Within RPBE+D3, Li3PS4 (I-42m) (uniaxial strain ∥ [110]: -2%) is found to have a volume of 19.1 Å³/atom.
B2 ZnY (Pm-3m) was studied in WC (remark: doubtful: the average over energy may be far from the value at the Fermi level itself, and can even change the other way), where its density of states within about 0.2 eV of the Fermi level equals 1.136 states/eV per atom.
Hf3Nb2C5 (R-3m) (at 10 GPa) was studied in optB88-vdW, where its density of states within about 0.2 eV of the Fermi level equals 0.288 states/eV per atom.
Within PBE, Al3Ga3NAs5 (Pmm2) (-1.6% (001) biaxial strain) is found to have a hole mass (harmonic mean over directions) of 0.138 m_e, an energy relative to the unstrained cell of 4.176 meV/atom and a mean in-plane stress, positive in tension of -1.992 GPa.
Within PET-OMat-S (machine-learned potential), Si2GeN4 (P21/m) (-1% uniaxial strain along [100]) is found to have a volume of 11.2 Å³/atom.
Within PET-OMat-S (machine-learned potential), Al2GaInP4 (Cm) is found to have a volume of 22.2 Å³/atom.
Within PBEsol, Bi2Mg2Ca (P-3m1) (uniaxial strain ∥ [1-100]: -1%) is found to have an energy relative to the unstrained cell of 0.587 meV/atom and a uniaxial stress, positive in tension of -0.587 GPa.
Within revPBE, ZnY2O4 (R3m) (-3% (11-20) biaxial strain) is found to have a calculated band gap of 2.48 eV.
Within PBE, PdPtSi2 (Pmc21) (-1% (001) biaxial strain) is found to have a lattice constant a of 3.523 Å, a lattice constant b of 6.038 Å, a lattice constant c of 5.687 Å, a density of 9.820 g/cm³, a mean distance to the nearest neighbour of 2.449 Å and a shortest distance from Pt to its first shell of neighbours of 2.435 Å.
Re3N (P-6m2) (+1% (11-20) biaxial strain) was studied in PBEsol, where its energy relative to the unstrained cell equals 6.202 meV/atom and its mean in-plane stress, positive in tension equals 8.204 GPa.
Within PBEsol, Mo2Ti2CN3 (R3m) (on the lattice of Zr2Ti2CN3) is found to have a density of states within about 0.2 eV of the Fermi level of 0.498 states/eV per atom.
Within LDA, MoHfSi (Pnma) (+1.5% (001) biaxial strain) (remark: doubtful: the average over energy may be far from the value at the Fermi level itself, and can even change the other way) is found to have a density of states within about 0.4 eV of the Fermi level of 0.439 states/eV per atom.
Within rigid-ion Morse (force field), MgZnO2 (P3m1) (remark: without LO-TO splitting) is found to have a highest zone-center phonon frequency of 637 cm-1.
InScMn2O6 (P-3m1) was studied in LDA, where its net magnetic moment equals 0.76 μB/atom.
Within PBEsol, CoPd (R-3m) (+1% uniaxial strain along [0001]) is found to have a calculated band gap of 0.00 eV. Measurements on unstrained Pd0.5Co0.5 (alloy) find a band gap of 0 eV (metallic, no gap).
rhombohedral YOF (R-3m) (-1.2% biaxial strain in the (0001) plane) was studied in PBE, where its mean electron effective mass equals 1.33 m_e.
Sn3TiS8 (Pm) (+0.8% (001) biaxial strain) was studied in PBE+D3(BJ), where its lattice constant a equals 6.351 Å, its lattice constant b equals 3.622 Å, its lattice constant c equals 11.40 Å, its density equals 4.182 g/cm³, its mean distance to the nearest neighbour equals 2.526 Å and its shortest distance from Sn to its first shell of neighbours equals 2.549 Å.
Within PBEsol, InMo3Se3 (P63/m) (-1% (0001) biaxial strain) is found to have a volume of 20.8 Å³/atom.
Ga2Er (P6/mmm) (+0.5% (10-10) biaxial strain) was studied in PBEsol, where its volume equals 19.6 Å³/atom. When unstrained Ga2Er (P6/mmm) is measured, the volume is 20.66 Å³/atom (diffraction).
Within PBE, NiCoMo2P2 (P-62m) (under an applied pressure of 3 GPa) is found to have a change in volume of -1.180 %.
Within LAK, NiCo2PtSi8 (P4/mmm) (under an applied pressure of 4 GPa) is found to have a volume of 13.3 Å³/atom.
Rb2InScSe4 (I-42m) was studied in PBEsol (remark: without LO-TO splitting), where its highest zone-center phonon frequency equals 269 cm-1.
Within GFN1-xTB (tight binding), Co2PtNiSi4 (Pm) (+1.2% uniaxial strain along [010]) (remark: doubtful: it relaxed to a cell whose proportions differ from the given one's by over 8%) is found to have a volume of 13.7 Å³/atom.
Co3TaAl2 (Cm) was studied in WC, where its density of states within about 0.4 eV of the Fermi level equals 0.991 states/eV per atom, its spin polarisation near the Fermi level equals -8.25 % and its largest spin moment on one atom equals 0.384 μB.
Within GFN1-xTB (tight binding), Sn3Ge (P-4m2) (-0.8% (001) biaxial strain) is found to have a volume of 30.9 Å³/atom.
In5Ag9 (P3m1) was studied in vdW-DF-C09, where its volume equals 19.9 Å³/atom.
CdMgSn2O6 (R3) (+1.2% biaxial strain in the (11-20) plane) was studied in HSE06, where its calculated smallest direct gap equals 3.159 eV.
SnGe2SiO8 (Pmm2) was studied in MACE-MPA-0 (machine-learned potential), where its highest zone-centre vibration of the computed cell equals 829.2 cm⁻¹ and its energy relative to the Imm2 order equals 1.218 meV/atom.
cristobalite-type BPO4 (I-4) was studied in PBEsol, where its calculated band gap equals 7.51 eV.
Ir4Pd4GeSi7 (Pm) was studied in PBE, where its formation energy equals -0.62 eV/atom.
YSc2N3 (P-3m1) was studied in PET-OMat-S (machine-learned potential), where its elastic constant C44 equals 131.8 GPa.
Within SevenNet-0 (machine-learned potential), tetragonal Ta (P42/mnm) (-0.5% (001) biaxial strain) is found to have a volume of 18.7 Å³/atom. Experiment gives unstrained Ta (P-421m) a volume of 18.41 Å³/atom (diffraction).